L10 PtZn [P4/mmm], (110) surface, 8.1 Å film by DFT (PBE) (remark: doubtful) => mean density of states in a window of roughly ±0.2 eV centred on EF 0.309 states/eV per atom
2H-AlP, (10-10) surface plane, 6.7-Å-thick slab by DFT (PBEsol) => conduction band minimum below the vacuum level 4.03 eV
ReAgO4 [I41/a], (001) surface plane, 5.7-Å-thick slab by r2SCAN meta-GGA => γ_surf 0.27 J m-2
hexagonal GeSb2Te4 [R-3m], (10-11) surface, 3.7 Å film by DFT (PBE) (remark: doubtful) => mean density of states in a window of roughly ±0.2 eV centred on EF 0.517 states/eV per atom
AuLa [Cmcm] by SevenNet-0 (machine-learned potential) => enthalpy of formation -0.83 eV per atom
NbTaAsP [Imm2], (010) surface plane, 6.8-Å-thick slab by MACE-MPA-0 (machine-learned potential) => γ_surf 2.10 J m-2
NiPtSi2 [P4mm], (110) surface plane, 4.6-Å-thick slab by DFT-LDA => mean density of states in a window of roughly ±0.2 eV centred on EF 0.241 states/eV per atom
Al3InN4 [Pm-3m], Y substituting for In, 1 in 4 by PET-OMat-S (machine-learned potential) => substitution energy -2.91 eV
IrK4O4 [I4/m], neutral O vacancy (V(O)), 36-atom host supercell, chemical potentials taken from the elemental phases by r2SCAN+D3(BJ) (remark: doubtful: it includes the strain energy of another functional's geometry) => ΔEf 4.16 eV
BiSbI5Br, 2D form by HSE06 hybrid DFT (remark: doubtful) => ionisation energy 6.88 eV
ScGeSbTe4, 2D form by DFT (PBEsol) (remark: doubtful) => ionisation energy 4.80 eV
GaInN2 [P-4m2] by PBE0 => theoretical band gap 1.94 eV; vs measured: In0.5Ga0.5N (alloy, wurtzite, P63mc): band gap = 1.75 eV (film, 295 K, optical absorption)
GaAlAsSb [R3m] by DFT-LDA => mean atomic volume 25.1 Å3/atom
Ni2Ge [Pnma], (100) surface, 10.3 Å film by DFT (PBE) => vacuum work function 4.62 eV
MoSi4C5 [P3m1], Sb atom occupying a Si lattice site (Sb(Si)) (site 4 of 4), 1 in every 16 substituted by DFT (PBEsol) => substitution energy 3.00 eV
CdMgSSe [P3m1], (11-20) surface plane, 12.5-Å-thick slab by DFT (PBEsol) => ionisation energy 5.96 eV